{"compound": "CaCu5", "space_group": "P6/mmm", "method": "PBEsol", "ω_log [meV]": 15.5, "λ × mean-squared phonon energy [meV²]": 66}
{"compound": "monoclinic NbAlO4", "method": "r²SCAN", "ion-clamped dielectric constant": 3.90, "lowest optical phonon frequency ω_opt(Γ) [cm⁻¹]": 125, "maximum zone-center phonon frequency with LO-TO splitting [cm⁻¹]": 1041, "mean wavenumber of the polar vibrational modes [cm⁻¹]": 357}
{"compound": "1T-HfSe2", "method": "r2SCAN+D4", "calculated density [g/cm3]": 7.24, "energy above the convex hull of competing phases [meV atom⁻¹]": -222, "measured": "density = 7.46 g/cm³"}
{"compound": "ThSiTe", "space_group": "P4/nmm, no. 129", "method": "PET-MAD, harmonic (on a structure that the potential relaxed and DFT didn't)", "MLIP-predicted lowest ω_opt(Γ) (< 0 if imaginary) [cm⁻¹]": -152, "MLIP highest zone-center phonon frequency without the non-analytical correction [cm⁻¹]": 279, "phonon ω_min over cell-doubling q (ML potential, < 0 if imaginary) [cm⁻¹]": -153, "largest imaginary phonon frequency from a machine-learning potential (given as negative, 0 if none) [cm⁻¹]": -153, "phonon ω_max (MLIP) [cm⁻¹]": 292}
{"compound": "Au2Tl2Br", "space_group": "I4/mmm", "method": "r2SCAN+rVV10", "photon-energy span of the hyperbolic band [eV]": 1.05, "C*": 7, "color coordinate L*": 66, "a* (+ red, − green)": -6, "b* color value (+ yellow, − blue)": -2, "minimum ħω_p over polarizations [eV]": 0.83}
{"compound": "MnLiIO6", "space_group": "R3, no. 146", "method": "r2SCAN+U", "smallest energy separation to the next band among states near the valence band maximum [eV]": 0.13, "mh* along the lightest direction [m_e]": 4.79, "highest hole effective mass in any crystal direction [m_e]": 6.76, "VB1–VB2 splitting at the VBM [eV]": 0.28}
{"compound": "α-VAgO3", "space_group": "C2/c, no. 15", "method": "r²SCAN", "volume [Å3/atom]": 14.4, "measured": "volume = 14.08 Å³/atom (diffraction)"}
{"compound": "Os2AgAu2Al3", "space_group": "P4/mmm", "method": "PBEsol", "volume [Å3/atom]": 14.8}
{"compound": "AlNi", "space_group": "P213, no. 198", "method": "r²SCAN", "calculated E_gap [eV]": 0.00, "measured": "AlNi (CsCl structure, Pm-3m): band gap = 0 eV (metallic, no gap)"}
{"compound": "CsCl-type TlMg", "method": "anisotropic Eliashberg theory in PBEsol, with spin-orbit coupling", "Tc within anisotropic Migdal-Eliashberg theory (SOC included) [K]": 2.0}
{"compound": "Bi3Ba2Li", "space_group": "I4mm, no. 107", "method": "r2SCAN+rVV10", "photon-energy span of the hyperbolic band [eV]": 1.63, "C*": 15, "color coordinate L*": 60, "a* (+ red, − green)": 13, "b* color value (+ yellow, − blue)": -8, "minimum ħω_p over polarizations [eV]": 0.39}
{"compound": "Zr2MnCs4Cl12", "space_group": "P3m1, no. 156", "method": "r2SCAN+rVV10", "volume [Å3/atom]": 29.3}
{"compound": "Cr3MgNa4O12", "space_group": "C2/c, no. 15", "method": "r²SCAN", "volume [Å3/atom]": 13.0}
{"compound": "bixbyite-type Cr2O3", "method": "HSE06", "calculated smallest direct band-gap energy Eg,dir [eV]": 3.73, "calculated density [g/cm3]": 5.10, "measured": "Cr2O3 (corundum, R-3c): smallest direct gap = 3.2 eV (film, 300 K, UV-Vis-IR absorption), density = 5.21 g/cm³"}
{"compound": "Li3N3Cl2", "space_group": "C2/m, no. 12", "method": "r²SCAN", "net spin moment [μB per atom]": 0.00}
{"compound": "Ga12NiU4", "space_group": "Im-3m, no. 229", "method": "r²SCAN", "calculated density [g/cm3]": 9.78, "energy above the convex hull of competing phases [meV atom⁻¹]": -26, "E_coh per atom [eV atom⁻¹]": 4.00, "Fermi-level density of states [per eV per atom]": 0.37}